Computed values

When Pb3Zr2TiO9 (P3m1) is calculated with SCAN0, the calculated widest DOS gap near the Fermi level EF is 5.012 eV and the calculated E_gap (HOMO-LUMO) is 5.012 eV.

When FeSi-type CoSi is calculated with HSE06, the calculated widest DOS gap near the Fermi level EF is 0.215 eV and the calculated E_gap (HOMO-LUMO) is 0.000 eV.

We ran r²SCAN on Sr2Cu2ScAlN2 (Imma, #74) and found that its electronic DOS in a window of about ±0.4 eV centered on the Fermi energy is 0.243 states/eV per atom and its ΔE_mix vs. P4/nmm SrCuAlN and P4/nmm SrCuScN is -1.182 meV atom⁻¹.

We ran BEEF-vdW on the (101) VSn2 surface (I4/mcm, #140) (10.3 Å thick layer) and found that its vacuum work function is 4.46 eV.

We ran GGA-PBEsol on Ba substituting for Cs (Ba_Cs) in CsRb3K2As2 (P3m1, #156) (1/4 substitution) and found that its electronic DOS in a window of about ±0.4 eV centered on the Fermi energy is 0.192 states/eV per atom.

As measured, Pb2FeTaO6 (alloy, R3m) has an ordered moment of 3.08 μB (for Fe, 10 K, neutron powder diffraction). When Pb2FeTaO6 (I4/m, #87) is calculated with r2SCAN+rVV10 (remark: not the ground state), the maximum local spin moment is 4.089 Bohr magnetons.

When CoRh2Se3S (R-3m, #166) is calculated with SevenNet-0 (machine-learned potential), the isotropic aggregate VS is 1.757 km/s and the elastic Debye temperature θD is 223.9 K.

We ran HSE06 on Pd substituting for Pt (Pd_Pt) (next to 4 Al, 4 Ni and 4 Pt) in Pt4Ni3Al2 (C2/m, #12) (1/16 substitution) and found that its energy of substitution is 0.11 eV.

We ran r²SCAN on N substituting for O in MgLa2YO (P4/mmm) (1 in 6) and found that its unit-cell parameter a is 5.217 angstrom, its unit cell dimension c is 4.719 angstrom, its average nearest-neighbor distance at the 6-coordinate dopant site is 2.500 angstrom and its lattice volume change on a per-atom basis is 0.575 %.

When MoRh (P4/mmm, #123) is calculated with LDA (remark: doubtful: it includes the strain energy of another functional's geometry), the heat of formation is -0.20 eV atom⁻¹.

We ran SOGGA on the (001) BaIrAs2 surface (Cmcm, #63) (6.8 Å thick layer) and found that its vacuum work function is 3.31 eV.

We ran rev-vdW-DF2 on the neutral Pt vacancy (V_Pt) (site 3 of 3) in La2YPt4Ga3 (C222, #21) (30-atom host supercell) and found that its electronic DOS in a window of about ±0.4 eV centered on the Fermi energy is 0.687 states/eV per atom.